According to r²SCAN+D3(BJ), SrBr2 (Pnma) has a cell volume per atom of 34.3 A^3/atom. Experimentally, SrBr2 (Pnma) has a volume of 37.65 Å³/atom (diffraction).

At the LDA level, HfWVN3 (Imm2) (remark: doubtful: it includes the strain energy of another functional's geometry) shows a ΔHf of -1.24 eV/atom.

According to HSE06+BSE, tetragonal Ba2CdWO6 (I4/m, no. 87) has a binding energy of the first direct exciton of 1.018 eV, a lowest bright exciton energy of 4.118 eV and a n(589 nm) with excitonic effects of 2.242.

At the PBEsol level, tetragonal Ac2SeSBr2 (P-4m2, no. 115) (under biaxial strain of +1% in the (001) plane) shows a static dielectric constant ε0 of 13.6.